Calculated properties

## SrCo6As4 (P-6m2)
DFT-PBE results
maximum spin magnetic moment on a single atom: 0.110 μ_B

## Na2LaYO4 (C2/m), -3% uniaxial strain along [100], other dimensions held
DFT-r2SCAN results
remark: doubtful
hole conductivity effective mass (directional harmonic mean): 1.512 mₑ

## 2H-SiC (P63mc), +1.5% biaxial strain in the (0001) plane
CHGNet 0.3.0 (machine-learned potential) results
remark: without LO-TO splitting
ω_max(Γ): 738 cm⁻¹
observed: unstrained SiC (3C (zinc blende), F-43m): highest zone-centre phonon = 797.5 cm⁻¹ (292 K, FTIR reflectance)

## Cu3Ag3Sn2 (P4mm), -4.5% (001) biaxial strain, out-of-plane dimension fixed
r2SCAN+D3(BJ)-ATM results
N(E) within ~0.2 eV of EF: 0.254 states/eV per atom